First-principles data

1T-HfTe2 in P-3m1, -1.2% biaxial strain in the (0001) plane
functional: r2SCAN+D3(BJ)
lattice constant a: 3.918 Å
lattice constant c: 6.803 Å
density: 7.964 g/cm³
mean distance to the nearest neighbour: 2.868 Å
shortest distance from Hf to its first shell of neighbours: 2.868 Å
longest distance from Hf to its first shell of neighbours: 2.868 Å
experiment: unstrained HfTe2 (P-3m1): a = 3.951, c = 6.658 Å

Y6ScInN8 in C2/m, +2% biaxial strain in the (001) plane
functional: r2SCAN
lattice constant a: 22.69 Å
lattice constant b: 3.484 Å
lattice constant c: 5.863 Å
density: 5.794 g/cm³
mean distance to the nearest neighbour: 2.403 Å
shortest distance from Sc to its first shell of neighbours: 2.335 Å

Y2Zr2BiSb in Cmcm
functional: r2SCAN
lattice constant a: 6.088 Å
lattice constant b: 16.82 Å
lattice constant c: 6.089 Å
density: 7.361 g/cm³
mean distance to the nearest neighbour: 3.092 Å

Fe3Ni in Cmmm
functional: PBEsol
lattice constant a: 2.853 Å
lattice constant b: 3.892 Å
lattice constant c: 7.829 Å
density: 8.641 g/cm³
mean distance to the nearest neighbour: 2.409 Å

CrAl in Pm-3m
functional: PBEsol
lattice constant a: 3.016 Å
density: 4.779 g/cm³
mean distance to the nearest neighbour: 2.612 Å

NbRuCo4 in F-43m, (111) plane strained biaxially by +0.75%
functional: PBEsol
lattice constant a: 6.600 Å
density: 9.928 g/cm³
mean distance to the nearest neighbour: 2.450 Å
shortest distance from Co to its first shell of neighbours: 2.315 Å
longest distance from Co to its first shell of neighbours: 2.356 Å
strain normal to the (111) plane: -0.625 %

Ta2WSiC4 in P3m1, (0001) plane strained biaxially by +2.25%
functional: r2SCAN
lattice constant a: 3.327 Å
lattice constant c: 11.01 Å
density: 9.783 g/cm³
mean distance to the nearest neighbour: 1.991 Å
shortest distance from Si to its first shell of neighbours: 1.914 Å
longest distance from Si to its first shell of neighbours: 2.000 Å

tetragonal CHN in I4mm, under an applied pressure of 3 GPa
functional: HSE06+D3
lattice constant a: 3.943 Å
lattice constant c: 4.165 Å
density: 1.386 g/cm³
mean distance to the nearest neighbour: 1.105 Å
shortest distance from H to its first shell of neighbours: 1.083 Å
longest distance from H to its first shell of neighbours: 1.083 Å
experiment: CHN (phase I (tetragonal, high-temperature), I4mm) at ambient pressure: a = 4.63, c = 4.34 Å (diffraction)

Al5N3PAs in Imm2, -1% biaxial strain in the (010) plane
functional: r2SCAN
lattice constant a: 3.436 Å
lattice constant b: 3.493 Å
lattice constant c: 23.10 Å
density: 3.388 g/cm³
mean distance to the nearest neighbour: 2.054 Å
shortest distance from As to its first shell of neighbours: 2.333 Å

CrFeIr2 in Pmmm
functional: PBEsol
lattice constant a: 2.650 Å
lattice constant b: 3.608 Å
lattice constant c: 5.312 Å
density: 16.10 g/cm³
mean distance to the nearest neighbour: 2.602 Å
shortest distance from Cr to its first shell of neighbours: 2.601 Å

Ta3WC3 in R3m
functional: r2SCAN
lattice constant a: 3.091 Å
lattice constant c: 30.59 Å
density: 15.01 g/cm³
mean distance to the nearest neighbour: 2.186 Å

Zn2SiO4-V in Imma
functional: r2SCAN
lattice constant a: 5.750 Å
lattice constant b: 11.52 Å
lattice constant c: 8.395 Å
density: 5.326 g/cm³
mean distance to the nearest neighbour: 1.792 Å
shortest distance from Si to its first shell of neighbours: 1.638 Å
experiment: a = 5.74, b = 11.507, c = 8.396 Å (diffraction, on the paper's own axes), density 5.34 g/cm³ (beta (modified spinel))

MgCdGe in F-43m, +0.75% uniaxial strain along [111]
functional: r2SCAN
lattice constant a: 6.423 Å
density: 5.249 g/cm³
mean distance to the nearest neighbour: 2.777 Å
shortest distance from Cd to its first shell of neighbours: 2.777 Å
longest distance from Cd to its first shell of neighbours: 2.793 Å
mean transverse strain: -0.173 %

Nb2Mo3Se10 in Cm
functional: r2SCAN+D3(BJ)
lattice constant a: 12.95 Å
lattice constant b: 3.366 Å
lattice constant c: 15.03 Å
density: 6.679 g/cm³
mean distance to the nearest neighbour: 2.542 Å
β of the conventional cell: 106.4 °

TlFeSi3O8 in P-1
functional: PBE+U
lattice constant a: 7.505 Å
lattice constant b: 7.799 Å
lattice constant c: 8.299 Å

Fe3PtNi2 in Cmmm
functional: PBEsol
lattice constant a: 3.605 Å
lattice constant b: 10.70 Å
lattice constant c: 3.633 Å
density: 11.37 g/cm³
mean distance to the nearest neighbour: 2.496 Å
shortest distance from Fe to its first shell of neighbours: 2.457 Å

C10H5F5Fe in P21/m, at 2 GPa
functional: HSE06+D3
lattice constant a: 6.508 Å
lattice constant b: 9.777 Å
density: 2.252 g/cm³
mean distance to the nearest neighbour: 1.241 Å
shortest distance from H to its first shell of neighbours: 1.075 Å
longest distance from H to its first shell of neighbours: 1.076 Å
experiment: C10H5F5Fe (P21/m): a = 6.632, b = 10.479, c = 7.011 Å (single crystal, 100 K, single-crystal X-ray diffraction, on the paper's own axes)

Pd4NiCuSn2 in Pmmm
functional: r2SCAN
lattice constant a: 3.894 Å
lattice constant b: 4.029 Å
lattice constant c: 7.704 Å
density: 10.79 g/cm³
mean distance to the nearest neighbour: 2.695 Å

infinite-layer SrCuO2
functional: r2SCAN
lattice constant a: 3.906 Å
lattice constant c: 3.449 Å
density: 5.780 g/cm³
mean distance to the nearest neighbour: 2.116 Å
shortest distance from Sr to its first shell of neighbours: 2.605 Å
longest distance from Sr to its first shell of neighbours: 2.605 Å
experiment: a = 3.93, c = 3.43 Å (tetragonal); SrCuO2 (Cmcm): density 5.32 g/cm³ (single crystal, X-ray density)

tetragonal SrZrO3
functional: r2SCAN
lattice constant a: 5.777 Å
lattice constant c: 8.365 Å
density: 5.397 g/cm³
mean distance to the nearest neighbour: 2.198 Å
shortest distance from Zr to its first shell of neighbours: 2.091 Å
longest distance from Zr to its first shell of neighbours: 2.096 Å
experiment: a = 5.85, c = 8.295 Å (tetragonal, high-temperature form, above 900 C), density 5.3 g/cm³ (tetragonal perovskite, 1173 K, theoretical density)

K2Ni2O3 in P43212
functional: PBE+U
lattice constant a: 6.228 Å
lattice constant c: 10.96 Å

Ta2IrGe2 in P4/mbm
functional: r2SCAN
lattice constant a: 6.215 Å
lattice constant c: 4.151 Å
density: 14.49 g/cm³
mean distance to the nearest neighbour: 2.534 Å

Ag2SnSe2Te in Cmc21, at 0.5 GPa
functional: PBEsol
lattice constant a: 12.69 Å
lattice constant b: 7.492 Å
lattice constant c: 7.168 Å
density: 6.042 g/cm³
mean distance to the nearest neighbour: 2.585 Å

magnetite (Fe3O4)
functional: r2SCAN
lattice constant a: 8.350 Å
density: 5.284 g/cm³
mean distance to the nearest neighbour: 1.925 Å
shortest distance from Fe to its first shell of neighbours: 1.875 Å
longest distance from Fe to its first shell of neighbours: 2.049 Å
experiment: a = 8.391 Å (magnetite, natural mineral from schist), density 5.175 g/cm³ (298 K)

PbSn4HgSe6 in P2/m, +2% biaxial strain in the (010) plane
functional: r2SCAN
lattice constant a: 7.505 Å
lattice constant b: 4.170 Å
lattice constant c: 10.59 Å
density: 6.798 g/cm³
mean distance to the nearest neighbour: 2.946 Å
shortest distance from Pb to its first shell of neighbours: 3.043 Å

NiAg2CuIn2 in P3m1
functional: r2SCAN
lattice constant a: 4.510 Å
lattice constant c: 5.618 Å
density: 9.525 g/cm³
mean distance to the nearest neighbour: 2.689 Å
shortest distance from Ag to its first shell of neighbours: 2.684 Å
longest distance from Ag to its first shell of neighbours: 3.354 Å

NbCo5 in Cmmm, spins alternating (100) planes
functional: PBEsol
lattice constant a: 3.531 Å
lattice constant b: 10.58 Å
lattice constant c: 3.535 Å
density: 9.748 g/cm³
mean distance to the nearest neighbour: 2.428 Å

HgI in I4/mmm, (001) plane strained biaxially by -2%
functional: HSE06+D3
lattice constant a: 4.946 Å
lattice constant c: 11.74 Å
density: 7.574 g/cm³
mean distance to the nearest neighbour: 2.688 Å
shortest distance from Hg to its first shell of neighbours: 2.627 Å
longest distance from Hg to its first shell of neighbours: 2.748 Å
experiment: unstrained HgI (tetragonal, I4/mmm): density 7.7 g/cm³ (298 K); unstrained HgI (HgCl type, I4/mmm): a = 4.93, c = 11.63 Å

C12H14Cl4N4O2Pt in P-1
functional: r2SCAN+D3(BJ)
lattice constant a: 6.780 Å
lattice constant b: 7.473 Å
lattice constant c: 8.307 Å
density: 2.400 g/cm³
mean distance to the nearest neighbour: 1.264 Å
shortest distance from N to its first shell of neighbours: 1.010 Å
experiment: a = 6.889, b = 7.707, c = 8.203 Å (single crystal, 173 K, single-crystal X-ray diffraction, on the paper's own axes)

Ca2CoNi3 in C2/m
functional: PBEsol
lattice constant a: 8.564 Å
lattice constant b: 5.035 Å
lattice constant c: 4.943 Å
density: 5.948 g/cm³
mean distance to the nearest neighbour: 2.616 Å
β of the conventional cell: 124.4 °

MnFe14Co in Cmmm, +1% [100] uniaxial strain
functional: PBEsol
lattice constant a: 5.631 Å
lattice constant b: 7.861 Å
lattice constant c: 7.853 Å
density: 8.557 g/cm³
mean distance to the nearest neighbour: 2.412 Å
shortest distance from Mn to its first shell of neighbours: 2.406 Å

Ga7AlS8 in P3m1, +1% biaxial strain in the (0001) plane
functional: HSE06+D3
lattice constant a: 3.613 Å
lattice constant c: 31.62 Å
density: 3.583 g/cm³
mean distance to the nearest neighbour: 2.334 Å
shortest distance from Al to its first shell of neighbours: 2.317 Å
longest distance from Al to its first shell of neighbours: 2.504 Å